Simulation summary

| Compound | Symmetry | System | lab value | Method | Result |
|---|---|---|---|---|---|
| KCuNb3O9 | Pnc2 | - | - | r2SCAN+U | crystal density 5.05 g/cm³; energy above the lowest-energy combination of other phases 1 meV atom⁻¹ |
| Mn3Al10 | P63/mmc | no spin | - | r²SCAN | E_form -0.1 eV per atom |
| hexagonal MgRh₆Ge₃P | P6̄m2, no. 187 | - | - | r²SCAN | E_form -0.6 eV per atom |
| monoclinic KPrSiS₄ | P2₁, no. 4 | - | KPrSiS4 (monoclinic): density = 3.161 g/cm³ (single crystal, X-ray density) | r²SCAN | crystal density 3.06 g/cm³; energy above the lowest-energy combination of other phases -54 meV atom⁻¹ |
| monoclinic Nb₂Cr₂C₃ | C2/m, no. 12 | - | - | r²SCAN | crystal density 6.95 g/cm³; energy above the lowest-energy combination of other phases -7 meV atom⁻¹; cohesive energy (E_coh) 6.47 eV per atom; DOS at EF 0.30 per eV per atom |
| orthorhombic ordered Mg₂.₇₅Cd₂.₂₅Ni | Cmmm, no. 65 | - | - | r²SCAN | net magnetization 0.0 μB per atom |
| L10 CoPd | - | - | CoPd (phase not stated): saturation moment per atom = 1.16 μB; CoPd (phase not stated): ordered moment = 2 μB (for Co, neutron diffraction) | r²SCAN | max. atomic moment 2.17 μ_B; magnetic polarization J 1.06 T; abs((N_↑ − N_↓)/(N_↑ + N_↓)) at EF 64 %; E(lowest non-FM order) − E(FM) 72 meV per magnetic atom |
| orthorhombic Pu₃Cu₂Si₃ | Cmcm, no. 63 | - | - | r²SCAN | max. atomic moment 4.95 μ_B; magnetic polarization J 1.25 T; abs((N_↑ − N_↓)/(N_↑ + N_↓)) at EF 79 %; E(lowest non-FM order) − E(FM) 29 meV per magnetic atom |
| orthorhombic SrO₃ | Aea2, no. 41 | - | - | HSE06 | calculated minimum direct band gap 4.48 eV |
| monoclinic Sb₂C₄O₅F₁₂ (111) surface | C2/c, no. 15 | - | - | r2SCAN+D4 | E_surf 0.1 J m-2 |
| rhombohedral Sc₃Fe₇B₂ | R3̄m, no. 166 | - | - | r²SCAN | max. atomic moment 2.62 μ_B; magnetic polarization J 0.97 T; abs((N_↑ − N_↓)/(N_↑ + N_↓)) at EF 4 %; E(lowest non-FM order) − E(FM) 20 meV per magnetic atom |
| GaAs | - | - | - | the RPA on a second structure type (on r2SCAN's orbitals) | relative energy of the rocksalt phase in the random-phase approximation 403 meV atom⁻¹ |
| cubic FeCo₃ | Pm3̄m, no. 221 | - | - | r²SCAN | max. atomic moment 2.92 μ_B; magnetic polarization J 2.15 T; abs((N_↑ − N_↓)/(N_↑ + N_↓)) at EF 54 %; E(lowest non-FM order) − E(FM) 191 meV per magnetic atom |
| tetragonal SrReO₄ | I4₁/a, no. 88 | - | - | r²SCAN | max. atomic moment 0.32 μ_B; magnetic polarization J 0.00 T; E(lowest non-FM order) − E(FM) -3 meV per magnetic atom |
| cubic ZrVF₆ | Fm3̄m, no. 225 | temperature: 800 | - | PET-OMat, by classical dynamics | linear thermal expansivity α averaged over 300–800 K in MD with a foundation potential -0.7 ppm/K |
| Cd3Te2Se | Cc | - | - | r2SCAN+rVV10 | bulk modulus K 46 GPa |
| tetragonal ScNb₂O₆ | P4₂/mnm, no. 136 | - | - | r²SCAN | cell volume per atom 12 Å³ per atom |
| L21 Au₂MnAl | - | - | saturation magnetisation = 0.406 T (low temperature, T to 0 K) | r²SCAN | max. atomic moment 4.10 μ_B; magnetic polarization J 0.75 T; abs((N_↑ − N_↓)/(N_↑ + N_↓)) at EF 31 %; E(lowest non-FM order) − E(FM) 5 meV per magnetic atom |
| orthorhombic Cs₂CoPd₂S₄ | Fmmm, no. 69 | - | - | HSE06 | calculated band gap 2.1 eV |
| cubic TiVTc₂ | Fm3̄m, no. 225 | - | - | r²SCAN | crystal density 8.66 g/cm³; energy above the lowest-energy combination of other phases 6 meV atom⁻¹; cohesive energy (E_coh) 5.97 eV per atom; DOS at EF 0.71 per eV per atom |
| tetragonal Ra₃Bi₂O₆ | I4/mmm, no. 139 | - | - | a photovoltaic cell's simulation (drift-diffusion, with HSE06's gap and AMSET on r2SCAN's bands) | power conversion efficiency under lamp illumination 5.7 %; PV cell fill factor in lamplight 56 %; short-circuit current density Jsc normalized to lamp irradiance 393 mA/W; open-circuit voltage (VOC) under the lamp 0.26 V |
| AlF3 | Pm-3m | - | AlF3 (R-3c): volume = 10.92 Å³/atom (diffraction) | r²SCAN | cell volume per atom 12 Å³ per atom |
| tetragonal VMo₂O₆ | P4₂/mnm, no. 136 | - | - | r2SCAN+U | max. atomic moment 1.14 μ_B; magnetic polarization J 0.59 T; abs((N_↑ − N_↓)/(N_↑ + N_↓)) at EF 100 %; E(lowest non-FM order) − E(FM) 17 meV per magnetic atom |
| monoclinic Cu₂CdGeTe₂S₂ | C2, no. 5 | - | - | r2SCAN, without spin-orbit coupling, over all directions | CBM effective mass 0.11 m0 |
| thortveitite-type Sc₂Si₂O₇ | - | - | density = 3.3 g/cm³ (thortveitite) | r²SCAN | crystal density 3.39 g/cm³; energy above the lowest-energy combination of other phases -31 meV atom⁻¹; cohesive energy (E_coh) 6.83 eV per atom |
| orthorhombic Y₃Ni₃Ga₈ (001) surface | Immm, no. 71 | no spin | - | PBEsol | E_surf 1.3 J m-2 |
| monoclinic Mg₄In₂Ga₅ | P2/m, no. 10 | - | - | r²SCAN | E_form -0.1 eV per atom |
| Ca(SH)2 | P-3m1 | - | - | r²SCAN | cell volume per atom 20 Å³ per atom |
| trigonal Fe₂Co₃Ge | P3̄m1, no. 164 | - | - | r2SCAN with spin-orbit coupling in second variation | r2SCAN orbital moment on the atom with the largest magnetic moment 0.042 μ_B |
| monoclinic ordered Mg₀.₂₅Zn₀.₇₅O (101̄) surface | Cm, no. 8 | - | - | r²SCAN | E_surf 1.2 J m-2 |
| filled skutterudite CeFe₄Sb₁₂ | - | - | - | r²SCAN | max. atomic moment 1.18 μ_B; magnetic polarization J 0.00 T; abs((N_↑ − N_↓)/(N_↑ + N_↓)) at EF 100 % |
| C2Te2F6 | P21/c | - | volume = 19.47 Å³/atom (diffraction) | r2SCAN+D4 | cell volume per atom 19 Å³ per atom |